- NiAu4 in Immm, #71, in the unit cell of PdAu4: LDA (VWN) mean density of states in a window of roughly ±0.2 eV centred on EF 0.623 states/eV per atom
- HgI in I4/mmm, -1% biaxial strain in the (001) plane: evGW0@r2SCAN calculated E_gap 2.99 eV [measured: HgI (I4/mmm): band gap 2.37 eV (at 300 K, by optical absorption, on a single crystal)]
- Ag2MnSiS4 in I-42m, #121, spiral order, spins rotating in 120° steps: LDA net magnetization 0.00 Bohr magnetons per atom
- Y2SiCrO8 in I-4, #82, in the unit cell of Y2SiMoO8: RS-DDH calculated E_gap 2.47 eV